Computed values

Formula	Symmetry	Case	Method	Remark	Result	experiment
Sr2AlNbO6	Fm-3m	-3% biaxial strain in the (001) plane	AM05	doubtful	hole mass (harmonic mean over directions) 1.141 m_e	-
tetragonal Rb₂TeO₂F₄	I4/m, tetragonal	-	HSE06	-	calculated band gap 5.38 eV	-
tetragonal Al₈Ru₂Ni₃Rh₃	P4/mmm, tetragonal	-0.5% biaxial strain parallel to (001)	HISS	-	calculated band gap 0.00 eV	-
rhombohedral Al₂B₃P₄As	R3m, rhombohedral	under biaxial strain of -3% in the (0001) plane, other dimensions fixed	WC	-	calculated band gap 0.00 eV	-
MnFe3B4	Pmm2	-	r2SCAN	-	density of states within about 0.4 eV of the Fermi level 0.420 states/eV per atom; spin polarisation near the Fermi level -33.05 %; largest spin moment on one atom 2.512 μB	-
trigonal TiSn₂S₃Te₃	P3m1, trigonal	cell parameters taken from Sn₂ZrS₃Te₃	mBEEF	doubtful: the average over energy may be far from the value at the Fermi level itself, and can even change the other way	density of states within about 0.2 eV of the Fermi level 0.253 states/eV per atom	-
D019 PtCo₃	P6₃/mmc, hexagonal	moments aligned in the same direction	WC	-	density of states within about 0.2 eV of the Fermi level 0.643 states/eV per atom; spin polarisation near the Fermi level -50.77 %; largest spin moment on one atom 1.845 μB	-
orthorhombic PtRuY	Imma, orthorhombic	-	HLE17	-	density of states within about 0.2 eV of the Fermi level 0.739 states/eV per atom	-
La2InO2	I4/mmm	-	HSE06	-	volume 24.7 Å³/atom	-
tetragonal Pt₂FeTa	I4/mmm, tetragonal	magnetic ordering: 120° spiral	PBEsol	-	net magnetic moment 0.00 μB/atom	-
monoclinic Ti₂Al₂O₇	C2/c, monoclinic	-	sX-LDA	-	calculated band gap 5.24 eV	-
tetragonal In₂LiAsS₂	I4̄m2, tetragonal	-	PBEsol	-	elastic Debye temperature 245.7 K	-
monoclinic Cu₃AuPd	C2/c, monoclinic	-	EAM (force field)	-	volume 13.6 Å³/atom	-
Li8SF6	R-3	-	r2SCAN	-	density 2.143 g/cm³; mean distance to the nearest neighbour 1.907 Å; lattice constant a 8.231 Å; lattice constant c 7.986 Å; mean distance from the Li site to its first shell of neighbours 2.006 Å	-
monoclinic Ta₆O	C2/m, monoclinic	at 3 GPa	PET-MAD-S 1.6 (machine-learned potential)	-	volume 16.0 Å³/atom	-
orthorhombic SnGe₁₁	C222, orthorhombic	-	GFN1-xTB (tight binding)	-	volume 24.9 Å³/atom	-
Ca2LaYCu2Se6	Pm	-	PBEsol	-	formation energy -1.51 eV/atom	-
orthorhombic Ir₄Cr₄Mn	Imm2, orthorhombic	-	MACE-MPA-0 (machine-learned potential)	not the ground state	formation energy -0.10 eV/atom	-
tetragonal Al₂Mn₂Ba	I4/mmm, tetragonal	-	HSE06	-	density of states within about 0.2 eV of the Fermi level 0.602 states/eV per atom; largest spin moment on one atom 4.637 μB	-
C8H10N14O4	P-1	+1% biaxial strain in the (001) plane	r2SCAN+D4	-	volume 9.8 Å³/atom	unstrained C8H10N14O4 (P-1): volume = 9.96 Å³/atom (150 K, diffraction)
rhombohedral SnMnTl₄F₁₂	R3̄m, rhombohedral	at 2 GPa	PBEsol	-	net magnetic moment 0.17 μB/atom	-
tetragonal Cd₂Pb₂SeTe₃	I4/mmm, tetragonal	cell parameters taken from Sn₂Cd₂SeTe₃	LDA	-	density of states within about 0.2 eV of the Fermi level 0.269 states/eV per atom	-
trigonal Hg₂CdMgTe₄	P3m1, trigonal	-	HSE06	-	formation energy -0.54 eV/atom	-
hexagonal hafnium nitride (HfN)	P6̄2m, hexagonal	+1.5% biaxial strain parallel to (0001)	MS2	-	density of states within about 0.2 eV of the Fermi level 0.622 states/eV per atom	-
rhombohedral TiSc₈P₆	R3̄, rhombohedral	at 1.5 GPa	PET-OMAD-S (machine-learned potential)	-	volume 19.1 Å³/atom	-
Pd3InSn2	P6/mmm	P6/mmm order with 60% unlike pairs	r2SCAN-L	-	calculated band gap 0.00 eV	-
tetragonal rubidium tellurate (Rb₂TeO₄)	I4/mmm, tetragonal	-	PBEsol	-	lattice constant a 4.025 Å; lattice constant c 13.96 Å; density 5.327 g/cm³; mean distance to the nearest neighbour 2.195 Å	-
trigonal Sc₃Sb₂Te	P3̄m1, trigonal	-	HSE06	-	calculated band gap 0.00 eV	-
hexagonal Ni₆HfGe₆	P6/mmm, hexagonal	-0.75% biaxial strain parallel to (0001)	PBEsol	-	calculated band gap 0.00 eV	-
triclinic HgZn₂Se₃	P1, triclinic	cell parameters taken from Zn₂HgS₃	r2SCAN+rVV10	-	hole mass (harmonic mean over directions) 0.466 m_e	-
monoclinic C₂N₄O₄Se₃	C2/c, monoclinic	-	r2SCAN+D3(BJ)	doubtful	hole mass (harmonic mean over directions) 3.992 m_e	-
tetragonal ZnCd₄Se₅	I4̄, tetragonal	-	HSE06	-	volume 27.7 Å³/atom	-